With r²SCAN, we obtain for wurtzite magnesium telluride (+1.5% equibiaxial strain in (0001)) a calculated bandgap of 2.98 eV. Experiment gives unstrained MgTe (β, wurtzite, P63mc) a band gap of 3.49 eV (direct).
With PBE0, we obtain for tetragonal Ag2SrTe2 (I4/mmm) a calculated bandgap of 1.96 eV.
Calculations on monoclinic MgSbSeSI (C2/m) with HSE yield a calculated bandgap of 1.91 eV.
With HISS, we obtain for trigonal Bi2SnCdK2 (P3m1) a calculated bandgap of 0.00 eV.
Calculations on tetragonal ordered In0.8Ga0.2P (I-4) (-3% strain applied along the [100] axis) with r²SCAN yield a calculated bandgap of 1.15 eV. Experiment gives unstrained In0.8Ga0.2P (alloy, F-43m) a band gap of 1.54 eV (single crystal, 300 K, direct, absorption).
Calculations on zinc-blende AlP (F-43m) (+1% biaxial strain in the (110) plane) with r²SCAN yield a calculated bandgap of 1.85 eV. Experimentally, unstrained AlP (cubic, F-43m) has a band gap of 2.42 eV.
With GGA-PBEsol, we obtain for RbK5P2 (P3m1) (-0.75% biaxial strain in the (0001) plane) a calculated bandgap of 0.20 eV.
With HSE12s, we obtain for monoclinic InAg3CaSr (Cm) a calculated bandgap of 0.00 eV.
Calculations on monoclinic ThCaRb2O4 (P2/m) (+1.2% equibiaxial strain in (010)) with HSE yield a calculated bandgap of 4.56 eV.
With DFT-LDA, we obtain for beta-silicon nitride (external pressure of 9 GPa) a calculated bandgap of 4.26 eV. Measurements on Si3N4 (amorphous) at ambient pressure find a band gap of 5.0 eV (298 K).
Calculations on chalcopyrite MgSiN2 (I-42d) (+2% biaxial strain in the (001) plane) with DD-RSH-CAM yield a calculated bandgap of 5.79 eV. As measured, unstrained MgSiN2 (wurtzite-type superstructure, orthorhombic, Pna21) has a band gap of 5.6 eV (powder, X-ray absorption and emission spectroscopy).
With r²SCAN+rVV10, we obtain for SnHfO3 (R3m) a calculated bandgap of 3.11 eV.
With HSE, we obtain for YMoSn (P4/nmm) a calculated bandgap of 0.00 eV.
With LDA (VWN), we obtain for GeSi5 (P3m1) (-0.75% biaxial strain in the (0001) plane) a calculated bandgap of 0.39 eV.
Calculations on tetragonal ordered Ga0.75Al0.25N (I-42m) (uniaxially strained by -4.5% along [001], zero transverse strain) with HSE yield a calculated bandgap of 3.91 eV. In the lab, Ga0.75Al0.25N (alloy) shows an optical gap of 4.2 eV (film, nanostructure, 10 K, approximate absorption edge, waveguide layer in GaN quantum dot heterostructure, photoluminescence excitation).
With rev-vdW-DF2, we obtain for orthorhombic ordered Sc0.8In0.2N (Immm) a calculated bandgap of 0.57 eV.